Crystal & Symmetry & System & Method & Remark & Calculated VBM–CBM gap [eV] & measured \\
\hline
Al3NiPt & P3m1 & - & GGA-PBEsol & - & 0.00 & - \\
Cl3Cr2F3 & - & sheet & HSE03 & - & 3.81 & - \\
Al5Co2 & P6_3/mmc & +0.8% biaxial strain in the (0001) plane & GGA-PBEsol & - & 0.00 & - \\
BN & P-6m2 & +1.6% biaxial strain in the (0001) plane & PBE0@PBE & - & 6.27 & unstrained BN (P-6m2): optical gap = 6.04 eV (deep-UV cryogenic micro-photoluminescence of the exciton) \\
ordered W0.75Mo0.25O3 & P4 & - & HSE06@PBE & - & 2.05 & - \\
cubic LaAlO3 & Pm-3m & +1.5% biaxial strain in the (001) plane & HSE & - & 4.63 & unstrained LaAlO3 (perovskite, R-3c): band gap = 5.6 eV \\
CdInAlO4 & Imma & +2.4% biaxial strain in the (001) plane, other dimensions held & vdW-DF-cx & - & 1.12 & - \\
Ti3W3Al2C4 & P3m1 & - & optB86b-vdW & - & 0.00 & - \\
Sn2Si3Ge5 & R3m & - & RPBE & - & 0.00 & - \\
AlO3Sc & R3c & - & GGA-PBE & - & 4.67 & - \\
B7Ta6W & C2/m & - & r²SCAN & - & 0.00 & - \\
tetragonal double perovskite GaO6SbSr2 & - & - & HSE06@PBE & - & 2.66 & band gap = 3.83 eV (B-site ordered tetragonal double perovskite, powder, 300 K, diffuse reflectance) \\
GeS & - & sheet, +0.5% biaxial strain in its plane & HSEsol & doubtful: the k-points may have missed a band edge, or a crossing of bands & 2.45 & - \\
HfO4Sn & Pmmn & - & GGA-PBE & - & 1.71 & - \\
InTaO4 & P-4m2 & - & revTPSS & - & 2.75 & - \\
O2SnZn & P3m1 & - & PBE0 & - & 2.01 & - \\